Simulation summary

Pb2AcF7 (space group R3m) by r2SCAN+rVV10 → V/N 15.9 Å³ per atom
Ba₂LaSbO₆ (space group R3̄, rhombohedral) by r2SCAN → calculated band gap E_g 4.91 eV
CsCuO (space group Cmcm) by r2SCAN, of the electrons alone, at long wavelengths → optical anisotropy Δn 0.575, real part of the refractive index 1.987
Rb2Br3ClF2 (space group R3m) by HSE06 → calculated direct gap E_g^dir 3.25 eV
VSbO₄ (space group C2, monoclinic) by r2SCAN → ΔE_f -2.04 eV per atom
BaI₄ (space group P2₁, monoclinic) by at 0 K, r2SCAN+rVV10 → max. clamped EO coefficient r_ij 16.85 pm/V, highest clamped EO figure of merit n³r 213.6 pm/V, n³r^S/ε in the optimum orientation (ε ∥ applied field) 19.19 pm/V
Nb₂O₃Br₄ (space group C2, monoclinic) by r2SCAN+rVV10 → ΔE_f -1.91 eV per atom
Ga₂SnBr₄ (space group C2/m, monoclinic) by DD-RSH-CAM with spin-orbit coupling → calculated band gap E_g 2.47 eV
PbGeBr₂Cl₂ (space group Pm, monoclinic) by optB86b-vdW → ΔE_f -0.93 eV per atom
FrB₃O₅ (space group C2/c, monoclinic) by r2SCAN → ΔE_f -2.51 eV per atom
LiMgN (space group Pnma, orthorhombic) by r2SCAN+rVV10 → magnetic moment per atom 0.00 μ_B/atom
Zr₂Be₂SiB (space group Cmmm, orthorhombic), no spin by r2SCAN → ΔE_f -0.67 eV per atom
BaIrAs (space group P213) by isotropic Eliashberg theory in PBEsol → superconducting T_c within the isotropic approximation to Eliashberg theory 0.0 K
LiLaBi₂ (space group P4/nmm, tetragonal) by r2SCAN → plasma energy ħω_p (r2SCAN) 3.94 eV, r2SCAN resistivity of a square wire of width 8 nm at 300 K 54.6 micro-ohm cm, ρ_ph(77 K) from Ziman's formula with r2SCAN 7.78 micro-ohm cm, temperature coefficient of resistivity (TCR) due to electron-phonon scattering at 300 K 0.34 % per K, electron transport lifetime τ_tr at 300 K (Drude model, r2SCAN) 8.7 fs, r2SCAN electrical resistivity anisotropy ratio (max/min) 23.27
Li₃NbO₄ (space group C2, monoclinic) by r2SCAN → magnetic moment per atom 0.00 μ_B/atom
layered LiFeO2 (space group R-3m) by r2SCAN → site magnetic moment (max.) 3.88 Bohr magnetons, magnetisation μ_0M 0.00 T, energy of the lowest non-ferromagnetic order relative to the ferromagnetic state -14 meV per magnetic atom [lab value: LiFeO2 (tetragonal, I41/amd): ordered moment 4.5 μB (for Fe, 77 K)]
PbSn₂S₃ (space group I4/mmm, tetragonal) by r2SCAN+rVV10 → V/N 24.9 Å³ per atom
K₂NaBN₂ (space group C2/m, monoclinic) by HSE06 → calculated band gap E_g 2.77 eV
Na3TaSe4 (space group I-43m) by r2SCAN → crystal density 4.51 g/cm3, E_hull (compound itself excluded from the hull) 29 meV/atom, cohesive energy of the solid 3.82 eV per atom
HfTa8 (space group I4/mmm) by r2SCAN, from the optical spectrum → plasma frequency ω_p of the free electrons 6.53 eV
ZnSb₂O₆ (space group P3̄1m, trigonal) by HSE06 → calculated band gap E_g 3.58 eV [lab value: ZnSb2O6 (tri-rutile, P42/mnm): band gap 3.38 eV (single crystal, optical absorption)]
Ti2MoH2 (space group I4/mmm) by anisotropic Eliashberg theory in PBEsol → T_c obtained by solving the anisotropic Eliashberg equations 4.5 K
La₄AsP₃ (space group Pm3̄m, cubic), temperature: 300, doping: 20 by r2SCAN → conductivity effective mass at an electron concentration of 10²⁰ cm⁻³ and 300 K 0.21 mₑ, Fermi surface complexity factor at 300 K for an electron concentration of 10²⁰ cm⁻³ 3.9, doping-optimised n-type power factor along the most favourable axis at 300 K for a 10 fs scattering time 7.7 μW/(cm K²), conductivity effective mass at a hole concentration of 10²⁰ cm⁻³ and 300 K 0.46 mₑ, Fermi surface complexity factor at 300 K for a hole concentration of 10²⁰ cm⁻³ 2.4, doping-optimized p-type power factor along the most favorable axis at 300 K for a 10 fs scattering time 6.8 μW/(cm K²)
CsBaAuHg₃ (space group P3m1, trigonal) by PBEsol → crystal density 8.92 g/cm3, electronic density of states at the Fermi level N(E_F) 0.67 per eV per atom
KCuSn₄Te₅ (space group I4̄, tetragonal) by r2SCAN → crystal density 5.72 g/cm3, E_hull (compound itself excluded from the hull) 59 meV/atom, cohesive energy of the solid 2.99 eV per atom
CsCoTi2O6 (space group P-31m) by HSE06 → calculated band gap E_g 4.31 eV
LiZrNSe (space group Pmmn, orthorhombic) by r2SCAN+rVV10 → crystal density 4.60 g/cm3
AgBiS₂ (space group R3̄m, rhombohedral) by r2SCAN → crystal density 7.11 g/cm3, cohesive energy of the solid 3.08 eV per atom [lab value: AgBiS2 (matildite, P-3m1): density 6.9 g/cm³]
NdNi₄Al (space group Cmmm, orthorhombic), element: Ni by r2SCAN, with a core hole → average Ni 2p3/2 binding energy (core-hole method) 852.27 eV, maximum Ni 2p3/2 BE difference between sites 0.03 eV
CaZnNF (space group R3̄m, rhombohedral) by r2SCAN → Debye velocity v_D 4.00 km/s, longitudinal sound velocity along the fastest direction 6.99 km/s, slowest speed of sound in any crystal direction 3.15 km/s, polycrystalline acoustic impedance 28.9 MRayl, κ_min (Cahill, 300 K) 1.17 W/mK
Nb₅GaSb₂ (space group I4/mcm, tetragonal) by r2SCAN → crystal density 8.84 g/cm3, E_hull (compound itself excluded from the hull) 9 meV/atom, cohesive energy of the solid 5.40 eV per atom, electronic density of states at the Fermi level N(E_F) 0.45 per eV per atom
half-Heusler ZrPtSn by r2SCAN → V/N 22.1 Å³ per atom